When SbAlPAs in P$\bar{4}$m2 is calculated with LDA, the computed band gap is 0.00 eV. We ran LDA on CaHgO$_2$ in R$\bar{3}$m (+3% uniaxial strain along [11-20]) and found that its computed band gap is 2.18 eV. We ran LDA on MgHfO3 in R3c (on the lattice of MgTiO3) and found that its computed band gap is 5.54 eV. When InGa$_4$P$_2$Sb$_3$ in R3m is calculated with AM05, the computed band gap is 0.00 eV. When Na$_2$Li$_2$TiO$_4$ in C2/m (on the lattice of Na2Li2HfO4) is calculated with HSE, the computed band gap is 4.21 eV. When La$_2$AgSi$_3$ in P$\bar{6}$m2 is calculated with HSE, the computed band gap is 0.00 eV. We ran HISS on fcc copper (-1% uniaxial strain along [001]) and found that its computed band gap is 0.00 eV. Experiment gives unstrained Cu (Fm-3m) a band gap of 0 eV (a metal, no gap). When lithium platinate in C2/m (at 10 GPa) is calculated with r²SCAN, the computed band gap is 2.54 eV. Experimentally, Li2PtO3 (C2/m) at ambient pressure has a band gap of 2.3 eV (UV-visible reflectance). When BaRu2AsP in I4mm is calculated with GGA-PBEsol, the computed band gap is 0.00 eV. We ran HSE on AgTeF$_6$ in Fm$\bar{3}$m (+2.4% biaxial strain in the (111) plane) and found that its computed band gap is 0.00 eV. When MoCuFeAl in P4mm is calculated with HSE, the computed band gap is 0.00 eV. We ran GGA-PBEsol on Pd4In3GaSn4 in P-43m and found that its computed band gap is 0.00 eV. When B2 CoGa in Pm-3m (-1% uniaxial strain along [001]) is calculated with r²SCAN, the computed band gap is 0.00 eV. When MoTiAl$_2$ in P4/mmm is calculated with r²SCAN, the computed band gap is 0.00 eV. When YTiPt in P4/nmm (on the lattice of YScPt) is calculated with rSCAN, the computed band gap is 0.00 eV. When C$_3$IN in P2$_1$/m (on the lattice of C3BrN) is calculated with HSE06+D3, the computed band gap is 4.05 eV. We ran HSE on WZrSi2 in P21/m and found that its computed band gap is 0.00 eV. We ran HSE12 on Ta5Rh in P4/mmm (-1% biaxial strain in the (001) plane) and found that its computed band gap is 0.00 eV. When TiPd$_2$ in I4/mmm (+3% uniaxial strain along [100]) is calculated with GGA-PBEsol, the computed band gap is 0.00 eV. We ran GGA-PBEsol on GaAlNAs in P222$_1$ (-2% biaxial strain in the (010) plane) and found that its computed band gap is 0.00 eV. When Ti$_2$TaVC$_2$ in Cm is calculated with HSE, the computed band gap is 0.00 eV. When V$_3$Cu in Cmmm is calculated with HSEsol, the computed band gap is 0.00 eV. When Mg2Sc2Cu in I4/mmm is calculated with HSE, the computed band gap is 0.00 eV. When CdSnS2 in R-3m (on the lattice of PbSnS2) is calculated with vdW-DF-C09, the computed band gap is 0.40 eV. When BaCaGa in I4mm is calculated with HSE, the computed band gap is 0.00 eV. We ran HSE on CsK$_2$At$_3$ in P$\bar{3}$m1 and found that its computed band gap is 3.87 eV. We ran HSE on ZrTi$_2$CuO in I4/mcm (on the lattice of ZrTi2PdO) and found that its computed band gap is 0.00 eV. We ran optB88-vdW on r-boron monosulfide and found that its computed band gap is 2.07 eV. In the lab, it shows an optical gap of 3.1 eV (rhombohedral (r-BS), powder, absorption onset at 400 nm, p-type, UV-vis absorption). When Ti4CO in P2/m (on the lattice of Zr4CO) is calculated with WC, the computed band gap is 0.00 eV. When KAlGeO$_4$ in I$\bar{4}$ is calculated with PBEsol+D3(BJ), the computed band gap is 4.13 eV. We ran SCAN+rVV10 on Hf$_2$ZnAl$_3$ in R$\bar{3}$m and found that its computed band gap is 0.00 eV. When ScIn$_2$N$_3$ in Cmc2$_1$ is calculated with GGA-PBEsol, the computed band gap is 0.85 eV.